First-principles data

Formula, Symmetry, System, Method, Remark, Result, experiment
GaAl₅P₆, "P31m, no. 157", -, PBEsol, -, lowest ω_opt(Γ) (< 0 if imaginary) 92.30 cm⁻¹; average high-frequency dielectric constant 8.733; static refractive index n(0) averaged over directions 2.955; birefringence (n_e − n_o) 0.063, -
CsMnC₃N₃, "Fm3̄m, no. 225", uniaxially strained by -2.25% along [111], PET-OMat-S (machine-learned potential), -, volume per atom 16.0 Å3/atom, -
TiGeO₄, "I4₁/amd, no. 141", -, r2SCAN, -, shear modulus (VRH average) 75.48 GPa; E_Hill 203.8 GPa; C11 345.2 GPa; C12 156.2 GPa; C13 169.5 GPa, -
CaSrSc₄O₈, "P3̄1m, no. 162", -, r2SCAN, doubtful, orientationally averaged effective hole mass (harmonic average) 2.808 m_0, -
C₈H₄N₂Se₂, "P2₁/c, no. 14", -, mBEEF, -, computed VBM–CBM gap 3.15 eV, -
Cs₂RbRhO₆, "Fm3̄m, no. 225", +2% (001) biaxial strain, SevenNet-0 (machine-learned potential), -, volume per atom 22.0 Å3/atom, -
Ti5Al2CN2, R-3m, -, r2SCAN, -, volume per atom 12.7 Å3/atom, -
Ni₉GeSb₂, "P4/mmm, no. 123", uniaxially strained by -2% along [001], HSE06, -, computed VBM–CBM gap 0.00 eV, -
ZrMoSi₂C₄, "P3m1, no. 156", -, r2SCAN, -, ρ_calc 4.848 g/cm^3; average nearest-neighbor distance ⟨d_NN⟩ 1.949 Å; a-axis length 3.227 Å; c 11.07 Å; average Zr-site bond length (4 nearest neighbors) 2.142 Å, -
In₂SnTe, "I4̄2d, no. 122", -, PBEsol, -, K_0 36 GPa, -
post-perovskite Fe2O3, Cmcm, -, rMS-RPBEl, -, density of states within about 0.2 eV of the Fermi energy 0.429 states/eV per atom; near-E_F spin polarization 42.63 %; largest local spin magnetic moment μ_spin 4.060 μB, "Fe2O3 (α, corundum, R-3c): ordered moment = 5 μB (for Fe)"
Ti5Rh, C2/m, +3.38% shear strain between [001] and [010], r2SCAN, -, density of states within about 0.2 eV of the Fermi energy 1.327 states/eV per atom; E_strained − E_unstrained 3.813 meV atom⁻¹; shear stress τ 2.260 GPa, -
Mg₆MnO₈, "Fm3̄m, no. 225", uniaxially strained by +1% along [001], LDA, -, magnetic moment per atom 0.20 μ_B/atom, -
Nb₂Mo₅, "I4/mmm, no. 139", -, SevenNet-l3i5 (machine-learned potential), -, volume per atom 16.5 Å3/atom, -
NaIn₄I₅, "R3̄m, no. 166", -, r2SCAN, -, computed minimum direct band gap 1.724 eV, -
MnO₃Cl, "Cmc2₁, no. 36", at 2 GPa, HISS, -, computed VBM–CBM gap 3.49 eV, -
CS₂, "P4₂/mnm, no. 136", at 2 GPa, HSE06+D3, without LO-TO splitting, top zone-centre optical mode 1550 cm⁻¹, CS2 (Cmce) at ambient pressure: highest zone-centre phonon = 1530 cm⁻¹ (ATR infrared)
Y₂SnGeO₇, "Cm, no. 8", -, HSE06, -, computed minimum direct band gap 5.370 eV, -
Sn₆Si₃C, "I4̄m2, no. 119", -, TM, doubtful, density of states within about 0.2 eV of the Fermi energy 0.191 states/eV per atom, -
InAl₄As₄Sb, "I4̄m2, no. 119", at 2 GPa, r2SCAN, -, relative volume change -2.746 %, -
Ga₄Al₂As₃P₃, "P3m1, no. 156", -, PET-OMAD-S (machine-learned potential), -, K_0 72 GPa, -
Pd₃Cd₇, "Im3̄m, no. 229", -, HSE06, -, computed VBM–CBM gap 0.00 eV, -
perovskite YRuO₃, -, -, r²SCAN+rVV10, -, magnetic moment per atom 0.20 μ_B/atom, -
Cs3MnCl5, I4/mcm, -, r2SCAN, -, shear modulus (VRH average) 7.64 GPa; E_Hill 19.28 GPa; C11 19.83 GPa; C12 8.06 GPa; C13 11.09 GPa; C33 22.03 GPa, -